Calculated properties

crystal; symmetry; case; expt.; functional; remark; result
monoclinic NbYO4; P2/c, no. 13; -; NbYO4 (C2/c): optical gap 4.3 eV (luminescence excitation spectrum); HSE06@PBE; -; calculated minimum vertical band gap 5.851 eV
hexagonal Pd5Ca; P6/mmm, no. 191; Ti-on-Ca substitution, (0001)-oriented, in-plane biaxial strain of +1.6%, 1 of 6 sites doped; -; GGA-PBEsol; -; near-Fermi-level density of states (DOS, window half-width ≈ 0.4 eV) 0.883 states/eV per atom
InN; F-43m; -; InN (wurtzite, P63mc): Debye temperature 660 K (calorimetric, calorimetry); GGA-PBE; -; "v_L (polycrystal) 5.352 km/s; S-wave velocity of the polycrystalline material 2.788 km/s; elastic-constant Debye temperature T_D 368.0 K"
trigonal Cd2SrSb2; P-3m1, no. 164; (11-20) surface, d_slab = 9.4 Å; -; GGA-PBEsol; -; γ_surf 0.53 J/m²
CoFe; -; (110) film, about 8 Å thick; -; rev-vdW-DF2; -; workfunction 5.08 eV
MnP-type PtGe; Pnma, no. 62; (1 0 0) surface, d_slab = 8.7 Å; -; LDA; -; near-Fermi-level density of states (DOS, window half-width ≈ 0.2 eV) 0.442 states/eV per atom
hexagonal ordered In0.5Ga0.5S; P-6m2, no. 187; neutral missing In atom, supercell size: 32 atoms; -; PBE+D3(BJ); doubtful: the moment doesn't fit the electron count, so bands are partly filled on this k-mesh; "total spin magnetic moment of the cell 0.555 μ_B; largest local magnetic moment (spin contribution) 0.027 μ_B"
orthorhombic ordered PbZr0.5Ti0.5O3; Pmm2, no. 25; neutral missing O atom (next to 2 Zr), 30-atom supercell, referenced to the pure elements; -; MACE-MPA-0+D3(BJ) (machine-learned potential); -; energy of formation 5.26 eV
hexagonal ReB2; P63/mmc, no. 194; Al-on-B substitution, substituted fraction x = 1/16; -; rSCAN; -; near-Fermi-level density of states (DOS, window half-width ≈ 0.4 eV) 0.213 states/eV per atom
CuAl2-type NiTa2; -; (1 0 1) surface, d_slab = 7.7 Å; -; GGA-PBE; -; γ_surf 2.73 J/m²
Zr2CAl MAX phase; P63/mmc, no. 194; (10-10) surface, d_slab = 11.4 Å; -; r²SCAN; -; workfunction 3.70 eV
cubic GaInPt; F-43m, no. 216; Zn-on-In substitution, substituted fraction x = 1/8; -; GGA-PBEsol; -; "lattice parameter a 6.138 angstrom; ⟨d⟩ from the doped site to its 4 NNs 2.582 angstrom; volumetric strain based on volume per atom -1.366 %"
NaAlGe; P4/nmm; -; -; LDA; -; near-Fermi-level density of states (DOS, window half-width ≈ 0.4 eV) 0.169 states/eV per atom
orthorhombic AlNaI4; Pnma, no. 62; -; a = 15.051, b = 8.13, c = 8.098 Å (diffraction, on the paper's own axes); r²SCAN; -; "lattice parameter a 14.92 angstrom; b-axis length 8.219 angstrom; unit-cell parameter c 8.237 angstrom"
orthorhombic ordered InSe0.5S0.5; Pmn21, no. 31; -; -; GGA-PBE; -; "lattice parameter a 4.087 angstrom; b-axis length 4.941 angstrom; unit-cell parameter c 10.86 angstrom; theoretical density 5.159 g cm⁻³; mean NN distance 2.587 angstrom; smallest interatomic separation 2.544 angstrom"
tetragonal ordered HfGe0.5Si0.5O4; I-4, no. 82; -; -; PBE0@PBE; -; calculated band-gap energy 7.32 eV